With r2SCAN meta-GGA, we obtain for CePtSi (space group Imm2, orthorhombic) a largest site-resolved magnetic moment of 0.91 Bohr magnetons and an absolute value of the spin polarization at EF of 62 %.
Calculations on YMnSi (space group P4/nmm, tetragonal) with GGA-PBE yield a net magnetic moment μ of 0.63 μB/atom.
With r2SCAN meta-GGA, we obtain for melilite-type strontium magnesium disilicate a V/N of 13.8 A^3/atom. Experimentally, it has a volume of 13.81 Å³/atom (293 K, diffraction).
Calculations on SrAlGeH (space group P3m1) with AFQMC on cohesion (against r2SCAN) yield a ΔE_coh (AFQMC − DFT) of -0.03 eV atom⁻¹.
Calculations on KLiNb2O6 (space group P-3, trigonal) with r2SCAN+rVV10 yield a calculated minimum direct band gap of 4.43 eV.
Calculations on PuF3 (plutonium trifluoride) (space group P63/mmc, hexagonal) with r2SCAN meta-GGA (remark: the magnetic order is undecided) yield a largest site-resolved magnetic moment of 4.47 Bohr magnetons, a magnetic polarization J of 1.12 T and an energy change from FM to the most stable non-FM ordering of 0.0 meV per magnetic atom.
With r2SCAN+rVV10, we obtain for HgAu2SnTe4 (space group Pc, monoclinic) a calculated bandgap energy of 0.97 eV.
Calculations on RbNbB2O6 (space group Pmn21) with HSE06 hybrid DFT yield a net magnetic moment μ of 0.00 μB/atom.